Simulation summary

At the r2SCAN+rVV10 level, Cu2TiMo3Se8 (space group R-3m) shows a volume of 19 Å³/atom.
At the r2SCAN level, CsSi25As3 (space group P3m1) shows a volume of 21 Å³/atom.
At the r2SCAN+rVV10 level, GaV(P2O7)2 (space group P-1) shows a volume of 12 Å³/atom.
According to r2SCAN+rVV10, CsMgSiTe3 (space group No. 14) has a volume of 37 Å³/atom.
At the r2SCAN level, Si5O4N4 (space group No. 26) shows a volume of 12 Å³/atom.
According to r2SCAN+rVV10, Ta2O3(OH)4·5H2O (space group C2) has a volume of 9 Å³/atom.
At the r2SCAN level, Ca4ReN4 (space group No. 2) shows a volume of 15 Å³/atom.
At the r2SCAN level, Mg6OsTe35O78 (space group P1) shows a volume of 14 Å³/atom.
At the r2SCAN+rVV10 level, NiAs-type magnesium selenide shows a volume of 20 Å³/atom.
At the r2SCAN+rVV10 level, La2HfTe4S (space group No. 55) shows a volume of 29 Å³/atom.
According to r2SCAN+rVV10, RbTaN2 (space group P4/nmm) has a volume of 18 Å³/atom.
According to r2SCAN, Hf8Ti25Si15 (space group I422) has a volume of 16 Å³/atom.
At the r2SCAN level, NdRhO3 (space group No. 63) shows a volume of 12 Å³/atom. Measurements on NdRhO3 (Pnma) find a volume of 12.01 Å³/atom (294 K, diffraction).
At the r2SCAN level, Sc2Fe2RuAl (space group No. 63) shows a volume of 16 Å³/atom.
According to r2SCAN, Sc2Ta4Al7 (space group No. 166) has a volume of 17 Å³/atom.
At the r2SCAN level, Zr3Te (space group I-4) shows a volume of 23 Å³/atom.
At the r2SCAN+rVV10 level, SrTa2N4 (space group Pnma) shows a volume of 12 Å³/atom.
According to r2SCAN, W5Re2C7 (space group Amm2) has a volume of 10 Å³/atom.
At the HSE06 level, chalcopyrite BeCN2 shows a volume of 6 Å³/atom.
At the r2SCAN level, MnFe3As4 (space group No. 6) shows a volume of 15 Å³/atom.
At the r2SCAN level, Ti8NbSi15O47N (space group P1) shows a volume of 12 Å³/atom.
At the r2SCAN+rVV10 level, Na2ScSbTe4 (space group No. 10) shows a volume of 30 Å³/atom.
According to r2SCAN, La4Ta2O11 (space group P42/n) has a volume of 15 Å³/atom.
At the r2SCANh level, RbTi2N3 (space group No. 36) shows a volume of 15 Å³/atom.
According to r2SCAN+rVV10, BiCdO2Cl (space group No. 107) has a volume of 18 Å³/atom. As measured, BiCdO2Cl (P21/m) has a volume of 18.65 Å³/atom (293 K, diffraction).
At the r2SCAN level, tin(II) fluoride (space group No. 60) shows a volume of 17 Å³/atom. Experiment gives SnF2 (P212121) a volume of 18.11 Å³/atom (diffraction).
According to r2SCAN, TaW2Mo2 (space group I4/mmm) has a volume of 16 Å³/atom.
According to r2SCAN, K2C2O4·H2O (space group No. 15) has a volume of 13 Å³/atom.
According to r2SCAN, SnGe3W4O16 (space group R3) has a volume of 16 Å³/atom.
At the r2SCAN level, HfTi2ZnGa6Al2 (space group No. 123) shows a volume of 16 Å³/atom.
At the r2SCAN+rVV10 level, Cs2AgVS4 (space group No. 70) shows a volume of 30 Å³/atom. In the lab, it shows a volume of 30.87 Å³/atom (diffraction).
At the r2SCAN+U level, CsCoGeO4 (space group Pna21) shows a volume of 18 Å³/atom.